First-principles data

rutile ZnF2 in P42/mnm by PET-OMat-S (machine-learned potential) → volume per atom 12.2 Å3/atom [measured: volume = 11.55 Å³/atom (diffraction)]
VTaSe2 in R-3m, rhombohedral by LDA (remark: doubtful) → volume per atom 15.8 Å3/atom